Simulation summary

formula & space group & case & theory & remark & m$_e$* [mₑ] & experimental value \\
\hline
As$_6$SSe$_4$Te$_4$ & - & nanosheet, fixed Sb$_6$SSe$_4$Te$_4$ cell & DFT-LDA & doubtful: a control may not isolate what it is meant to, or may not be quite as described & 0.25 & - \\
GeO$_8$Si$_3$ & C2/m & (100) in-plane biaxial strain of +2% & DFT (PBE) & - & 0.41 & - \\
Pb$_2$Se$_3$TeZn$_2$ & Pm & - & vdW-DF & - & 0.16 & - \\
GeO$_6$Si$_2$ & C222 & +3% biaxial strain parallel to (001), zero out-of-plane strain & DFT (PBE) & - & 0.52 & - \\
HfGeO$_4$ (hafnium germanate) & I4$_1$/a & -1.5% axial strain along [100] at fixed cross-section & DFT (PBE) & doubtful & 0.72 & - \\
AgLi7O4 & Cm & on the lattice of NaLi7O4 & rev-vdW-DF2 & - & 0.67 & - \\
Br$_4$Cs$_3$La$_3$Si$_2$ & Cc & - & PBE+D3(BJ) & doubtful & 0.82 & - \\
dolomite-type MgCdC2O6 & R-3 & +3.6% shear strain between [1-100] and [0001] & GLLB-SC & - & 0.88 & - \\
NbCl$_5$ (niobium pentachloride) & I4/m & - & r²SCAN+D3(BJ) & - & 1.35 & - \\
Li$_5$O$_5$Sb & C2/m & -3% axial strain in the [001] direction & DFT (PBEsol) & - & 0.55 & - \\
barium hafnium zirconium oxide (Ba$_2$HfZrO$_6$) & Fm$\bar{3}$m & (001) in-plane biaxial strain of +0.5% & DFT (PBEsol) & - & 0.47 & - \\
C$_8$GeSi$_7$ & Pm & - & GFN1-xTB (tight binding) & - & 0.55 & - \\
magnesium tin oxide (MgSn$_2$O$_3$) & - & nanosheet, ε$_{xx}$ = +4%, other strain components zero, x ∥ shortest lattice vector & DFT-LDA & - & 0.87 & - \\
SnBiSbTe4 & - & sheet, -1.5% biaxial strain in its plane & PW91 & - & 0.11 & - \\
LiPSe$_2$ & Cc & - & DFT-LDA & doubtful & 0.38 & - \\
titanium tin sulfide (TiSnS$_4$) & P3m1 & - & PBE+D3(BJ) & - & 0.78 & - \\
BaSrTi$_2$O$_6$ (BST50) & P4/mmm & +3.6% biaxial strain parallel to (110), zero out-of-plane strain & DFT (PBEsol) & - & 0.59 & - \\
GaIn$_3$SSe$_3$ & P3m1 & under 2 GPa pressure & PBE+D3(BJ) & - & 0.08 & - \\
CaMgTi2O6 & I-42m & - & DFT (PBEsol) & doubtful & 1.12 & - \\
gallium aluminum phosphide (Ga$_3$AlP$_4$) & Cm & (010) in-plane biaxial strain of -1% & r2SCAN meta-GGA & - & 0.33 & - \\
InGa2N3 & P3m1 & - & SCAN & - & 0.10 & - \\
corundum-type gallium(III) oxide & - & +1.5% axial strain in the [1$\bar{1}$00] direction & DFT (PBE) & - & 0.23 & Ga2O3 (alpha (corundum, rhombohedral), R-3c): electron mass 0.297 m_e (film, in the basal plane, infrared ellipsometry) \\
InI (indium(I) iodide) & Cmcm & -0.8% axial strain in the [010] direction & r2SCAN meta-GGA & - & 0.25 & - \\
hafnium titanium sulfide (HfTi$_3$S$_8$) & I$\bar{4}$2m & - & DFT (PBE) & - & 0.25 & - \\